{"compound": "CuAlCl2Br2", "space_group": "Cm", "method": "PET-OMAD-S+D3(BJ) (machine-learned potential)", "volume [Å³/atom]": 21.2}
{"compound": "YScV2Si4S4", "space_group": "I4mm, tetragonal", "system": "+0.8% (001) biaxial strain", "method": "PET-MAD-S 1.6 (machine-learned potential)", "volume [Å³/atom]": 16.3}
{"compound": "ordered CoGa0.5Al0.5", "space_group": "P4/mmm, tetragonal", "system": "(100) plane strained biaxially by +1.6%, remaining dimensions unchanged", "method": "DFT (PBEsol)", "density of states within about 0.2 eV of the Fermi level [states/eV per atom]": 0.539, "mean Fermi velocity [10⁵ m/s]": 2.546, "energy relative to the unstrained cell [meV/atom]": 7.884, "mean in-plane stress, positive in tension [GPa]": 6.442}
{"compound": "BaSrFeBiO6", "space_group": "F-43m, cubic", "method": "revTPSS", "remark": "not the ground state", "magnetic moment [μB/atom]": 0.29}
{"compound": "klockmannite CuSe", "space_group": "P63/mmc", "method": "revTPSS", "formation energy [eV/atom]": 0.00, "measured": "formation enthalpy = -39.6 kJ/mol, or -0.205 eV per atom (at 298 K, by calorimetry)"}
{"compound": "K2IrF6", "space_group": "P-3m1", "method": "DFT (r2SCAN)", "lattice constant a [Å]": 5.767, "lattice constant c [Å]": 4.584, "density [g/cm³]": 4.834, "mean distance to the nearest neighbour [Å]": 2.134, "measured": "a = 5.789, c = 4.651 Å (diffraction)"}
{"compound": "HfTi2NbN4", "space_group": "P2/m, monoclinic", "method": "PET-OMat-S (machine-learned potential)", "formation energy [eV/atom]": -1.57}
{"compound": "ordered GaTe0.5Se0.5", "space_group": "R3m, rhombohedral", "method": "MACE-MPA-0+D3(BJ) (machine-learned potential)", "remark": "without LO-TO splitting", "highest zone-center phonon [cm-1]": 264}
{"compound": "BaGeO3", "space_group": "Amm2, orthorhombic", "method": "GW (G0W0@PBEsol)", "theoretical band gap [eV]": 2.51}
{"compound": "Ag2NiSn", "space_group": "Pmmn", "system": "at 20 GPa", "method": "SevenNet-0 (machine-learned potential)", "volume [Å³/atom]": 15.0}
{"compound": "In3GaSe3S", "space_group": "P3m1, trigonal", "system": "-0.8% (0001) biaxial strain", "method": "PBE+D3(BJ)", "lattice constant a [Å]": 3.888, "lattice constant c [Å]": 16.37, "density [g/cm³]": 5.295, "mean distance to the nearest neighbour [Å]": 2.574, "shortest distance from S to its first shell of neighbours [Å]": 2.536, "longest distance from S to its first shell of neighbours [Å]": 2.536}
{"compound": "Ga3Al3N3As2P", "space_group": "P31m, trigonal", "system": "-2.4% (0001) biaxial strain", "method": "WC", "theoretical band gap [eV]": 0.00}
{"compound": "ordered MoSe0.5Te1.5", "space_group": "P3m1, trigonal", "system": "uniaxial [11-20] strain of +2%", "method": "DFT-LDA", "lowest optical phonon at the zone centre (negative if imaginary) [cm⁻¹]": 25.65}
{"compound": "B6N5P", "space_group": "Cm", "system": "+2% biaxial strain in the (010) plane", "method": "DFT (PBEsol)", "theoretical smallest direct gap [eV]": 1.682}
{"compound": "Zr6TiGeO16", "space_group": "C2, monoclinic", "method": "DFT (PBE)", "formation energy [eV/atom]": -3.17}
{"compound": "ScNbO4", "space_group": "P-4m2, tetragonal", "method": "GW (G0W0@LDA)", "theoretical band gap [eV]": 3.08, "measured": "ScNbO4 (monoclinic wolframite-type, P2/c): band gap = 4.8 eV (powder, UV-vis diffuse reflectance)"}